DFT results

spinel cadmium aluminate | DFT-r2SCAN | formation energy -2.71 eV/atom [measured: formation enthalpy -1917 kJ/mol, or -2.838 eV/atom (298 K, Kubaschewski's thermochemical tables)]
Ca2ZnGeO5 (Pnma, orthorhombic) | DFT-r2SCAN | shear modulus 62 GPa | Young's modulus 162 GPa
Ca3MnN3 (R-3, rhombohedral) | DFT-r2SCAN | shear modulus 55 GPa | Young's modulus 137 GPa
Co3Zn2 (P4_12_12, tetragonal), (101)-oriented surface | RPBE | adsorption energy of H by RPBE -0.35 eV | adsorption energy of N by RPBE 0.03 eV | adsorption energy of H less that of N by RPBE -0.38 eV
Ba7SiO4(BO3)3Br (P6_3mc, hexagonal) | r2SCAN+rVV10 | density 5.31 g/cm³ | energy above competing phases 46 meV/atom | cohesive energy 6.20 eV/atom
irarsite (IrAsS) (P2_13, cubic) | r2SCAN+rVV10 | volume 16.2 Å³/atom
Fe3Pt (Pm-3n, cubic) | DFT-r2SCAN | theoretical band gap 0.00 eV
Mn10RhPd33I2 (Amm2, orthorhombic), (001)-oriented surface | DFT-r2SCAN | surface energy 0.08 J/m2
Ca3HgMo4O16 (P-4, tetragonal) | r2SCAN+rVV10 | magnetic moment 0.00 μB/atom
vanadium arsenide (VAs) (P6_3/mmc, hexagonal) | DFT-PBEsol | shear modulus 88 GPa | Young's modulus 222 GPa
SrLuMgGa2S6F (P312, trigonal) | DD-RSH-CAM with spin-orbit coupling | theoretical band gap 4.37 eV
yttrium(III) selenide (Y2Se3) (Immm, orthorhombic) | DFT-r2SCAN | formation energy -2.19 eV/atom
TaPt7 (P-6m2, hexagonal) | DFT-r2SCAN | volume 15.5 Å³/atom
Nb2In4Al (P4/mbm), slab: large | DFT-r2SCAN (remark: +1.09 eV on another face) | adsorption energy of H less that of N by r2SCAN 0.70 eV
Y4MgSi3 (I4/mcm) | DFT-r2SCAN (remark: the magnetic order is undecided) | magnetic moment 0.09 μB/atom
GdSb8(BF3)2(BF4)5F38 (Cm, monoclinic) | r2SCAN+rVV10 | theoretical band gap 4.67 eV